Simulation summary

| compound | space group | system | method | remark | highest-frequency Γ mode without LO–TO splitting [cm-1] | experimental value |
|---|---|---|---|---|---|---|
| ordered BeMgSe0.5Te1.5 | P-4m2, #115 | - | vdW-DF3-opt1 | without LO-TO splitting | 484 | - |
| CuAl | P4/mmm | - | BEEF-vdW | without LO-TO splitting | 252 | - |
| orthorhombic GeSe | - | biaxial ε_∥ = -1.5%, (001) plane | r²SCAN+rVV10 | without LO-TO splitting | 240 | unstrained GeSe (gamma, hexagonal layered, P63mc): highest zone-centre phonon 269 cm⁻¹ (Raman spectroscopy) |
| Cs1 S1 Sc1 Se1 | R3m, #160 | - | r²SCAN | without LO-TO splitting | 305 | - |
| I1 O3 Tl1 | R3m, #160 | - | HSE06 | without LO-TO splitting | 790 | - |
| LaRh2Si2P | I4/mmm | - | r²SCAN | without LO-TO splitting | 446 | - |
| Mo3 S2 Se1 Te3 | Cm, #8 | external pressure of 4 GPa | rVV10 | without LO-TO splitting | 390 | - |
| moncheite (PtTe2) | - | strained +2.25% in shear between [1-100] and [11-20] | HSEsol | without LO-TO splitting | 184 | - |
| NaRuF6 | R-3 | - | SevenNet-l3i5 (machine-learned potential) | doubtful: it relaxed to a cell whose proportions differ from the given one's by over 8%; without LO-TO splitting | 630 | - |
| C5 Sn3 | P-43m, #215 | - | HSE06 | without LO-TO splitting | 718 | - |
| Ca1 Cs2 Te2 | Ibam, #72 | - | r²SCAN | without LO-TO splitting | 238 | - |
| Al3 Ga1 N5 Y1 | Imm2, #44 | biaxial ε_∥ = +0.5%, (100) plane | r²SCAN | without LO-TO splitting | 792 | - |